Computed values

According to PBE+D3(BJ), trigonal selenium has a volume of 24.4 Å³/atom. As measured, Se (P3221) has a volume of 27.10 Å³/atom (diffraction).

At the DFT-LDA level, cubic Ba2SbTaO6 (Fm-3m, #225) shows a volume of 14.8 Å³/atom.

At the r²SCAN level, trigonal In3AlGa2N6 (P31m, #157) shows a computed smallest direct gap of 0.948 eV.

According to PET-OMat-S (machine-learned potential), cubic Sc3SnN (Pm-3m, #221) has a lowest optical phonon at the zone centre (negative if imaginary) of 142.6 cm⁻¹.

At the GGA-PBEsol level, orthorhombic Ni2AuSn (Cmcm, #63) ([100] axis strained uniaxially by -1.2%) shows a density of states within about 0.2 eV of the Fermi level of 0.531 states/eV per atom, an energy relative to the unstrained cell of 0.353 meV/atom and a uniaxial stress, positive in tension of -0.363 GPa.

At the GGA-PBE level, wurtzite AlAs (P63mc) shows a transverse speed of sound in a polycrystal of 3.272 km/s and an elastic Debye temperature of 377.6 K. Experimentally, AlAs (sphalerite, F-43m) has a Debye temperature of 400 K.

According to PBE0@PBE, trigonal GeSi3 (P3m1, #156) ([0001] axis strained uniaxially by +1.6%) has a computed band gap of 1.55 eV.

According to DFT-LDA, an ultrathin sheet of GeAs2STe3 (constrained to the GeSb2STe3 lattice) has a mean distance to the nearest neighbour of 2.756 Å, a height between the outermost atoms of 9.393 Å and a mean distance from the As site to its first shell of neighbours of 2.794 Å.

At the GGA-PBE level, trigonal Cu2InScO4 (P-31m, #162) shows a density of 5.350 g/cm³, a mean distance to the nearest neighbour of 1.926 Å, a lattice constant a of 5.713 Å and a lattice constant c of 11.56 Å.

At the GGA-PBEsol level, monoclinic Fe3CoPd3 (Cm, #8) shows a density of states within about 0.2 eV of the Fermi level of 0.890 states/eV per atom, a spin polarisation near the Fermi level of -69.86 % and a largest spin moment on one atom of 2.841 μB.

At the GGA-PBE level, tetragonal Pd5InP (P4/mmm, #123) shows a formation energy of -0.56 eV/atom.

At the DFT-LDA level, trigonal Ti3Nb3Al2C4 (P3m1, #156) ([11-20] axis strained uniaxially by +2%) shows a density of states within about 0.4 eV of the Fermi level of 0.328 states/eV per atom.

At the HSE06@PBE level, cubic barium zirconate (Pm-3m, #221) (initial space group P4mm) shows a computed band gap of 4.97 eV. Measurements on it find a band gap of 4.8 eV (cubic perovskite, powder, UV-visible spectroscopy).

At the GGA-PBEsol level, tetragonal Ti2Ga2SnGe (P4mm, #99) ([110] axis strained uniaxially by +1%) shows a lattice constant a of 4.054 Å, a lattice constant c of 6.463 Å, a density of 6.667 g/cm³, a mean distance to the nearest neighbour of 2.647 Å, a shortest distance from Ti to its first shell of neighbours of 2.730 Å and a longest distance from Ti to its first shell of neighbours of 2.882 Å.

According to PBE+D3(BJ), monoclinic Mo4S7Se (Pm, #6) ([010] axis strained uniaxially by +0.75%) has a longest distance from Se to its first shell of neighbours of 2.523 Å and a mean transverse strain of -0.138 %.

According to r²SCAN, triclinic GaAl3N4 (P1, #1) (ordered Cm structure with 42% unlike-atom pairs) has a volume of 10.6 Å³/atom.